- tetragonal Li1 N2 U1 (I4_1/amd), (001) face, 5.5 Å thick film: HSE06 hybrid DFT (remark: doubtful) EA 1.27 eV
- NbRh (P4/mmm): DFT (PBEsol) volume per atom 15.3 Å³/atom [experiment: volume = 15.38 Å³/atom (diffraction)]
- monoclinic Ga1 N1 Si1 Sr2 (P2_1/m): DFT (PBEsol) bulk modulus 54 GPa
- orthorhombic Cu3 Ga4 In1 Y2 (C222), Sn incorporated on the Ga sublattice (Sn_Ga) (site 1 of 3), 1/12 substitution: r²SCAN+SOC D(E) averaged from about 0.4 eV below to about 0.4 eV above EF 0.320 states/eV per atom
- tetragonal Fe1 Ni6 (I4/mmm): EAM (force field) modulus of rigidity (Hill average) 105.8 GPa, isotropic Young's modulus in the Voigt–Reuss–Hill (VRH) scheme 272.2 GPa, C11 368.0 GPa, C12 77.36 GPa, C13 182.3 GPa, C33 291.3 GPa
- cubic F1 In2 N1 Sr6 (Fm-3m), Sn incorporated on the In sublattice (Sn_In), 1/8 substitution: HSE06 hybrid DFT (remark: doubtful) D(E) averaged from about 0.4 eV below to about 0.4 eV above EF 0.481 states/eV per atom
- tetragonal As3 Ge1 Ir4 La2 (P-4m2), Sn incorporated on the Ge sublattice (Sn_Ge), 1/4 substitution: optB88-vdW D(E) averaged from about 0.4 eV below to about 0.4 eV above EF 0.576 states/eV per atom
- 2H-WS2, Rh incorporated on the W sublattice (Rh_W), 1/8 substitution: MS0 (remark: doubtful: the moment doesn't fit the electron count, so bands are partly filled on this k-mesh) net spin magnetic moment per cell 2.236 μB, highest spin magnetic moment among all atomic sites 0.765 μB
- tetragonal Nb1 Ta5 Ti2 (I4/mmm), neutral Ta-on-Nb antisite (Ta_Nb), 32-atom host supercell: DFT (PBEsol) D(E) averaged from about 0.4 eV below to about 0.4 eV above EF 1.475 states/eV per atom
- CeTeCl (P4/nmm): HSE06 hybrid DFT (remark: doubtful) calculated VBM–CBM gap 0.90 eV
- rhombohedral Br1 Cs1 F6 (R-3m), (11-20) face, 14.4 Å thick film: PBEsol+D3 EA 4.35 eV
- Rh2PdZn9 (P4/mmm): r²SCAN+D3(BJ)-ATM D(E) averaged from about 0.4 eV below to about 0.4 eV above EF 0.369 states/eV per atom